Calculated properties

cubic Pb7SnS8 in Fm-3m, No. 225 by PBEsol -> formation enthalpy -0.6 eV atom⁻¹
monoclinic SnSi2Ge3 in Cm, No. 8, -2% biaxial strain in the (001) plane by PET-OMAD-S (machine-learned potential) (remark: without LO-TO splitting) -> highest Γ-point phonon frequency 466 1/cm
Sr4N2HI in R-3m, on the lattice of Ba4N2HI by optB88-vdW (remark: without LO-TO splitting) -> highest Γ-point phonon frequency 513 1/cm
tetragonal LaSi2TaO8 in I-4m2, No. 119 by HSE06 (remark: doubtful: it includes the strain energy of another functional's geometry) -> formation enthalpy -2.9 eV atom⁻¹
cubic NbC in Pm-3m, No. 221 by optB88-vdW -> V/N 14 A^3/atom; vs lab value: NbC (Fm-3m): volume 11.16 Å³/atom (diffraction)
ZrMoNiSi3 in Amm2, on the lattice of ZrHfNiSi3 by HSE06 (remark: without LO-TO splitting) -> highest Γ-point phonon frequency 361 1/cm
cubic ordered Si0.5Ge0.5 in I2_13, No. 199, on the lattice of SiSn by PBEsol -> mean distance to the closest neighbouring atom 2.436 Å, average nearest-neighbor distance at the 4-coordinate Ge site 2.561 Å
AgCu5 in P4/mmm, -1.5% uniaxial strain along [110] by EAM (force field) -> frequency of the lowest Γ-point optical mode (negative values denote imaginary frequencies) 74.38 1/cm
trigonal MgZn3Se3Te in P3m1, No. 156, -0.5% biaxial strain in the (11-20) plane by PBEsol -> frequency of the lowest Γ-point optical mode (negative values denote imaginary frequencies) 36.85 1/cm
rutile GeO2 in P42/mnm, +1.6% uniaxial strain along [001] by revPBE0 -> calculated electronic band gap 4.3 eV; vs lab value: unstrained GeO2 (rutile, P42/mnm): band gap 4.68 eV (10 K, optical absorption)
orthorhombic K2TlCl3 in Immm, No. 71, +0.5% biaxial strain in the (100) plane by LDA -> elastic strain energy 0.193 meV/atom, average in-plane stress (tensile positive) 0.209 GPa
trigonal In3P2As in P-3m1, No. 164, +1% uniaxial strain along [0001] by r2SCAN -> mean ε_trans -0.304 %
RuCu2 in I4/mmm by LDA -> mean density of states in a window of roughly ±0.2 eV centred on EF 0.808 states/eV per atom, avg. Fermi velocity vF 4.221 10⁵ m/s
LaZnSi in P-6m2, +3% biaxial strain in the (0001) plane, other dimensions held by PBEsol -> mean density of states in a window of roughly ±0.2 eV centred on EF 0.810 states/eV per atom, avg. Fermi velocity vF 2.974 10⁵ m/s, elastic strain energy 25.06 meV/atom, average in-plane stress (tensile positive) 5.822 GPa
Sc2TiN3 in I4/mmm by r2SCAN -> calculated electronic band gap 0.0 eV
rhombohedral ordered Sn0.25Si0.25Ge0.5 in R3m, No. 160, at 2 GPa by r2SCAN -> V/N 24 A^3/atom
trigonal ScLaPt2Al2 in P-3m1, No. 164, at 12 GPa by rev-vdW-DF2 (remark: without LO-TO splitting) -> highest Γ-point phonon frequency 366 1/cm
tetragonal Sc3CoPt2 in P4/mmm, No. 123 by r2SCAN (remark: without LO-TO splitting) -> highest Γ-point phonon frequency 284 1/cm
rhombohedral BaSr2Ga3Sn3H3 in R3, No. 146 by MACE-MPA-0 (machine-learned potential) -> C44 28.85 GPa, νH 0.223, polycrystalline P-wave velocity 3.679 km s⁻¹, polycrystalline transverse sound velocity 2.197 km s⁻¹, Debye characteristic temperature from elastic data 255.5 K
orthorhombic TaW3Si8 in Pmmm, No. 47 by MACE-MPA-0 (machine-learned potential) -> V/N 14 A^3/atom
hexagonal Hf4ZnC2S in P-6m2, No. 187, on the lattice of Hf4ZnN2S by HSE06 -> calculated electronic band gap 0.0 eV
trigonal FrRb2I3 in P-3m1, No. 164 by HSE06 -> calculated electronic band gap 4.7 eV
monoclinic AlIn2Se2S2 in C2/m, No. 12 by MACE-MPA-0 (machine-learned potential) (remark: without LO-TO splitting) -> highest Γ-point phonon frequency 237 1/cm
monoclinic Mg2Sc2MoWO8 in C2/m, No. 12 by HISS (remark: not the ground state; doubtful: a reported test of magnetic order or of stability may not show what is said of it) -> largest atomic spin magnetic moment 1.865 Bohr magnetons